{"formula": "ZnAgCr4S8", "sg": "F-43m", "xc": "PET-OMat-S (machine-learned potential)", "energy of formation [eV per atom]": -0.67}
{"formula": "delafossite copper indium oxide", "sg": "R-3m", "experimental value": "a = 3.29, c = 17.39 Å (3-layer polytype, powder)", "xc": "GGA-PBEsol", "density [g/cm³]": 6.380, "mean distance to the nearest neighbour [Å]": 1.915, "lattice constant a [Å]": 3.310, "lattice constant c [Å]": 17.31, "mean distance from the Cu site to its 2 nearest neighbours [Å]": 1.824}